Calculated properties

## Mg2ZrGeO6 (space group Pmm2)
DFT (LDA) results
effective mass of electrons: 0.40 m₀

## ThPd (space group Pnma), +0.5% biaxial strain in the (001) plane
DFT-r2SCAN results
longest Th bond length in the first coordination shell: 3.164 Å
out-of-plane strain normal to (001): -0.767 %

## CaPbTi2O6 (space group P4/mmm)
DFT-PBE results
ΔH_f: -2.68 eV per atom

## 14H-SiC (space group P3m1), +1.6% biaxial strain in the (0001) plane
DFT-PBEsol results
remark: doubtful
strain-induced change in total energy: 8.709 meV per atom

## rhombohedral ordered GeBi2Se1.5Te2.5 (space group R3m, no. 160)
rev-vdW-DF2 results
ΔH_f: -0.05 eV per atom

## tetragonal HfSe2 (hafnium(IV) selenide) (space group I4_1/amd, no. 141)
HSE06@PBE results
calculated E_gap: 1.02 eV
measured: HfSe2 (P-3m1): band gap = 1.1 eV

## rhombohedral Zr2Te3 (space group R-3, no. 148), +1% axial strain in the [0001] direction
MACE-MPA-0 (machine-learned potential) results
strain-induced change in total energy: 0.505 meV per atom
σ (uniaxial, tension positive): 0.566 GPa

## rhombohedral ZrGeO4 (zirconium orthogermanate) (space group R-3m, no. 166)
DFT (LDA) results
atomic volume: 25.4 Å³ per atom
measured: ZrGeO4 (I41/a): volume = 10.41 Å³/atom (diffraction)

## rhombohedral PbSn (space group R-3m, no. 166)
DFT (LDA) results
minimum optical phonon frequency ω_min at the Γ point (imaginary modes negative): 34.72 cm-1

## tetragonal TlTe (thallium monotelluride) (space group I4/mcm, no. 140), -1% isotropic strain within the (100) plane
DFT-PBEsol results
calculated E_gap: 0.00 eV

## trigonal TaMoN2 (space group P3m1, no. 156)
PET-OMAD-S (machine-learned potential) results
ΔH_f: -0.87 eV per atom

## hexagonal MoPb2 (space group P6_222, no. 180)
DFT-PBE results
atomic volume: 22.6 Å³ per atom

## tetragonal CSi7 (space group P-4m2, no. 115)
DFT-PBEsol results
atomic volume: 17.3 Å³ per atom

## tetragonal Hf2HgN2 (space group P4mm, no. 99)
rSCAN results
calculated E_gap: 0.00 eV

## orthorhombic ordered MgS0.5Se0.5 (space group Ima2, no. 46)
DFT-PBE results
ΔH_f: -1.33 eV per atom

## 15R-zinc(II) sulfide, under +4.5% shear between [11-20] and [1-100]
mBJ results
directional harmonic mean hole mass ⟨1/m_h*⟩⁻¹: 0.654 m₀
measured: unstrained ZnS (phase not stated): hole mass = 0.57 m_e (average weighted mass)

## RuFe2Co (space group P4/mmm)
DFT-PBE results
ΔH_f: 0.09 eV per atom

## tetragonal TiInP2 (space group P4/mmm, no. 123)
rVV10 results
bulk modulus B: 91 GPa

## rhombohedral BaSnF6 (barium hexafluorostannate) (space group R-3, no. 148)
DFT-PBEsol results
remark: doubtful: it includes the strain energy of another functional's geometry
ΔH_f: -3.10 eV per atom

## IrNiGe2 (space group Pmn21), +1% biaxial strain in the (001) plane
PET-OMat-S (machine-learned potential) results
atomic volume: 15.1 Å³ per atom

## tetragonal ordered TiPtGe0.5Si0.5 (space group P-4m2, no. 115), +0.75% isotropic strain within the (001) plane
DFT-PBEsol results
strain-induced change in total energy: 1.132 meV per atom
average in-plane stress (σ_xx + σ_yy)/2 (tensile > 0): 1.521 GPa

## orthorhombic WGe2SiO8 (space group Cmm2, no. 35)
DFT-PBEsol results
atomic volume: 9.7 Å³ per atom

## SnGeS2Se2, sheet, +2% uniaxial strain along a shortest lattice vector, other dimensions held
WC results
IP: 5.97 eV

## rhombohedral BiFe2AlO6 (space group R3, no. 146)
MACE-MPA-0 (machine-learned potential) results
remark: without LO-TO splitting
maximum zone-center phonon frequency (no LO-TO splitting): 579 cm-1

## trigonal Y3Sc2InN6 (space group P3m1, no. 156)
PET-MAD-S 1.6 (machine-learned potential) results
G_Hill: 113.9 GPa
Hill Young's modulus E_H: 277.9 GPa
single-crystal elastic constant C11: 325.7 GPa
single-crystal elastic constant C12: 89.19 GPa
single-crystal elastic constant C13: 78.05 GPa
single-crystal elastic constant C33: 345.4 GPa

## orthorhombic CoFe2Ni (space group Pmm2, no. 25)
EAM (force field) results
atomic volume: 11.3 Å³ per atom

## ZrCl (zirconium(I) chloride), isolated sheet, in-plane strain: +0.8%, biaxial
PET-OMAD-S (machine-learned potential) results
strain-induced change in total energy: 1.176 meV per atom
average in-plane stress (tensile positive): 0.945 N/m

## Ni4AgCuSn2 (space group Pm), +1.5% shear strain between [001] and [010]
DFT-PBEsol results
N(E) within ~0.2 eV of E_F: 0.603 states/eV per atom
strain-induced change in total energy: 0.479 meV per atom
shear stress component: 0.740 GPa

## trigonal ordered InSe0.75S0.25 (space group P3m1, no. 156)
optB88-vdW results
ΔH_f: -0.58 eV per atom

## marcasite-type ruthenium diarsenide, -1.5% axial strain in the [010] direction
DFT-PBEsol results
longest Ru bond length in the first coordination shell: 2.465 Å
average transverse strain: 0.295 %

## TiMn2NbO8 (space group Cmmm), on the lattice of TiV2NbO8
DFT-r2SCAN results
remark: doubtful: differences from other cells or methods may come from unequal k-meshes, smearings or other settings
maximum site-projected spin moment: 2.894 μ_B

## GaAlO3 (space group R-3), +0.8% biaxial strain in the (0001) plane
PET-MAD-S 1.6+D3(BJ) (machine-learned potential) results
strain-induced change in total energy: 1.876 meV per atom
average in-plane stress (σ_xx + σ_yy)/2 (tensile > 0): 4.132 GPa